At the an independent-particle absorption spectrum (r2SCAN, shifted to G0W0's gap) level, zinc-blende Ge0.5Si0.5 in F-43m, cubic shows a calculated absorption onset relative to the band gap of 1.39 eV, an optical anisotropy Δn (589 nm) of 0.000 and a RI at 589 nm of 3.96.

According to an independent-particle absorption spectrum (r2SCAN, shifted to HSE06's gap), ordered In0.5Ga0.5Se in P6_3mc, hexagonal has a calculated absorption onset relative to the band gap of 0.15 eV, an optical anisotropy Δn (589 nm) of 0.084 and a RI at 589 nm of 2.98.

According to an independent-particle absorption spectrum (r2SCAN+rVV10, shifted to HSE06's gap), ordered In2Te3.5Se1.5 in Pm, monoclinic (gap: HSE06, wavelength: 1310, thickness: 500) has a calculated absorption onset relative to the band gap of 0.21 eV, a RI at 1310 nm of 3.49 and an optical anisotropy Δn (1310 nm) of 0.767.

According to an independent-particle absorption spectrum (r2SCAN+rVV10, shifted to HSE06's gap), SiTeSe in C2/m has a calculated absorption onset relative to the band gap of 0.66 eV, an optical anisotropy Δn (589 nm) of 0.670 and a RI at 589 nm of 2.82.

At the an independent-particle absorption spectrum (r2SCAN, shifted to HSE06's gap) level, Mn3NbO8 in P1 (gap: HSE06, wavelength: 163, thickness: 500) shows a calculated absorption onset relative to the band gap of 0.45 eV, a RI at 163 nm of 1.84 and an optical anisotropy Δn (163 nm) of 0.171.

At the an independent-particle absorption spectrum (r2SCAN, shifted to HSE06's gap) level, RbAu in Fm-3m shows a calculated absorption onset relative to the band gap of 0.00 eV, an optical anisotropy Δn (589 nm) of 0.000 and a RI at 589 nm of 2.36.

At the an independent-particle absorption spectrum (r2SCAN+rVV10, shifted to HSE06's gap) level, CuBe4N3 in R-3m, rhombohedral (gap: HSE06, wavelength: 589, thickness: 500) shows a calculated absorption onset relative to the band gap of 0.24 eV, a RI at 589 nm of 2.91 and an optical anisotropy Δn (589 nm) of 0.468.

According to an independent-particle absorption spectrum (r2SCAN, shifted to HSE06's gap), Cu12Ti5O16 in I23, cubic has a calculated absorption onset relative to the band gap of 0.22 eV, an optical anisotropy Δn (589 nm) of 0.000 and a RI at 589 nm of 1.95.

According to an independent-particle absorption spectrum (r2SCAN+rVV10, shifted to HSE06's gap), Li2Ca11Si4S14 in P-3m1, trigonal has a calculated absorption onset relative to the band gap of 0.03 eV, an optical anisotropy Δn (589 nm) of 0.042 and a RI at 589 nm of 2.42.

According to an independent-particle absorption spectrum (r2SCAN, shifted to HSE06's gap), Sr2AuO3 in Cmcm, orthorhombic has a calculated absorption onset relative to the band gap of 0.15 eV, an optical anisotropy Δn (589 nm) of 0.230 and a RI at 589 nm of 2.41.

According to an independent-particle absorption spectrum (r2SCAN, shifted to HSE06's gap), La2Ti2SiO9 in C2/m has a calculated absorption onset relative to the band gap of 0.25 eV, an optical anisotropy Δn (589 nm) of 0.109 and a RI at 589 nm of 2.11.

At the an independent-particle absorption spectrum (r2SCAN, shifted to G0W0's gap) level, Ca4HfTi3Si4O20 in P-1 (gap: G0W0, wavelength: 266, thickness: 500) shows a calculated absorption onset relative to the band gap of 0.12 eV, a RI at 266 nm of 2.06 and an optical anisotropy Δn (266 nm) of 0.241.

At the r2SCAN meta-GGA level, ordered Mg0.5Zn0.5In2GeN4 in Pm, monoclinic (gap: own, wavelength: 589, thickness: 500) shows a calculated absorption onset relative to the band gap of 0.04 eV, a calculated Kane energy parameter of the lowest vertical band-to-band transition of 5.56 eV, a RI at 589 nm of 2.63 and an optical anisotropy Δn (589 nm) of 0.065.

In the lab, GaSe (P-6m2) shows a size of the birefringence of 0.34 (hexagonal, P-6m2, approximate) and a refractive index of 2.993 (at 630 nm, in the basal plane, quoted from Abdullaev 1975). According to an independent-particle absorption spectrum (r2SCAN, shifted to HSE06's gap), gallium selenide (GaSe) in P-6m2, hexagonal has a calculated absorption onset relative to the band gap of 0.33 eV, an optical anisotropy Δn (589 nm) of 0.049 and a RI at 589 nm of 2.94.

At the an independent-particle absorption spectrum (r2SCAN+rVV10, shifted to HSE06's gap) level, Ge5As4P25 in C2, monoclinic shows a calculated absorption onset relative to the band gap of 0.05 eV, an optical anisotropy Δn (589 nm) of 0.370 and a RI at 589 nm of 3.62.

According to an independent-particle absorption spectrum (r2SCAN, shifted to HSE06's gap), Zn3Sn4O7 in Cmc21 has a calculated absorption onset relative to the band gap of 0.19 eV, an optical anisotropy Δn (589 nm) of 0.010 and a RI at 589 nm of 2.32.

At the an independent-particle absorption spectrum (r2SCAN, shifted to HSE06's gap) level, lead scandium niobate (Pb2ScNbO6) in R3, rhombohedral shows a calculated absorption onset relative to the band gap of 0.06 eV, an optical anisotropy Δn (589 nm) of 0.047 and a RI at 589 nm of 2.46.

At the an independent-particle absorption spectrum (r2SCAN, shifted to HSE06's gap) level, La5GaTi4O17 in Pnnm shows a calculated absorption onset relative to the band gap of 0.34 eV, an optical anisotropy Δn (589 nm) of 0.037 and a RI at 589 nm of 2.22.

According to r2SCAN+U, CoVO4 in Cc, monoclinic has a calculated absorption onset relative to the band gap of 0.18 eV, an optical anisotropy Δn (589 nm) of 0.795 and a RI at 589 nm of 3.89.

At the an independent-particle absorption spectrum (r2SCAN, shifted to G0W0's gap) level, BaMg2P2 in P-3m1 shows a calculated absorption onset relative to the band gap of 0.68 eV, an optical anisotropy Δn (589 nm) of 0.061 and a RI at 589 nm of 2.85.

According to an independent-particle absorption spectrum (r2SCAN, shifted to HSE06's gap), Ca2Hf5O12 in C2, monoclinic has a calculated absorption onset relative to the band gap of 0.27 eV, an optical anisotropy Δn (589 nm) of 0.127 and a RI at 589 nm of 2.01.

According to r2SCAN meta-GGA, ordered Ba0.5Sr0.5ZrSe0.5S2.5 in Pmc2_1, orthorhombic (gap: own, wavelength: 1550, thickness: 500) has a calculated absorption onset relative to the band gap of 0.12 eV, a calculated Kane energy parameter of the lowest vertical band-to-band transition of 0.00 eV, a RI at 1550 nm of 2.84 and an optical anisotropy Δn (1550 nm) of 0.104.

At the an independent-particle absorption spectrum (r2SCAN+rVV10, shifted to HSE06's gap) level, Ba6PtTi2O11 in Immm, orthorhombic shows a calculated absorption onset relative to the band gap of 0.68 eV, an optical anisotropy Δn (589 nm) of 0.083 and a RI at 589 nm of 2.24.

According to an independent-particle absorption spectrum (r2SCAN, shifted to HSE06's gap), LiLaInNbN4 in I-4 has a calculated absorption onset relative to the band gap of 0.54 eV, an optical anisotropy Δn (589 nm) of 0.169 and a RI at 589 nm of 2.71.